Task: estimate the HSE06@PBE result for MoWO6 (P4mm) (+1.2% biaxial strain in the (110) plane) (remark: doubtful: the cells may differ in a second way, such as a distortion that only some of them made, so their differences needn't come from the stated change).
Answer: calculated E_g (direct) 1.426 eV

As measured, unstrained Ag3AsS3 (proustite, R3c) has a band gap of 1.85 eV (powder, diffuse reflectance spectroscopy).
Task: estimate the HSE06@PBE result for xanthoconite silver thioarsenite (-1% uniaxial strain along [001]).
Answer: calculated energy gap 2.64 eV

Experimentally, GaSb (F-43m) has a band gap of 0.73 eV (298 K).
Task: estimate the PBE0 result for cubic gallium antimonide.
Answer: calculated E_g (direct) 0.934 eV

Task: estimate the PBEsol result for orthorhombic Ni₁₁PdFe₂Mn₂ (Amm2).
Answer: formation energy from the elements -0.08 eV/atom